thortveitite-type In2Si2O7 was studied in r²SCAN, where its lattice constant a equals 6.657 Å, its b lattice parameter equals 8.647 Å, its cell parameter along the c axis equals 4.716 Å, its crystal density equals 4.991 g/cm³, its average nearest-neighbor distance equals 1.717 Å and its β angle of the conventional unit cell equals 102.8 °. In the lab, In2Si2O7 (C2/m) shows a = 6.626, b = 8.604, c = 4.707 Å (single crystal, 300 K, single-crystal X-ray diffraction, on the paper's own axes) and a density of 5112 kg/m³. Within rVV10, TiV [Imma] is found to have a mean atomic volume of 15.4 Å³ per atom. Within PET-MAD-S 1.6 (machine-learned potential), BaCaMg2Au4Sn2 [C222] is found to have a transverse wave speed cT in a polycrystalline solid of 1.515 km s⁻¹ and a Debye temperature from elastic wave velocities of 175.5 K. Within TASK, B4PBiSb2 [R3m] is found to have a calculated electronic band gap of 0.43 eV. wurtzite ZnTe [P6_3mc] ((11-20) biaxial strain, ε = +2%) was studied in bond-order (force field) (remark: without LO-TO splitting), where its ω_max(Γ) equals 236 cm-1. As measured, unstrained ZnTe (zinc blende, F-43m) has a highest zone-centre phonon of 177 cm⁻¹ (single crystal, 300 K, off-resonance Raman). SrBeSi2As4 [I-4] was studied in PET-MAD-S 1.6 (machine-learned potential) (remark: without LO-TO splitting), where its ω_max(Γ) equals 408 cm-1. Within LMBJ, AlIn3S2Se4 [Cm] is found to have a calculated minimum direct band gap of 2.455 eV. In2TeS [Pmn21] was studied in GGA-PBEsol, where its crystal density equals 5.888 g/cm³, its average nearest-neighbor distance equals 2.627 Å, its lattice constant a equals 4.192 Å, its b lattice parameter equals 4.723 Å, its cell parameter along the c axis equals 11.09 Å and its average distance between S and its 3 nearest neighbours equals 2.590 Å.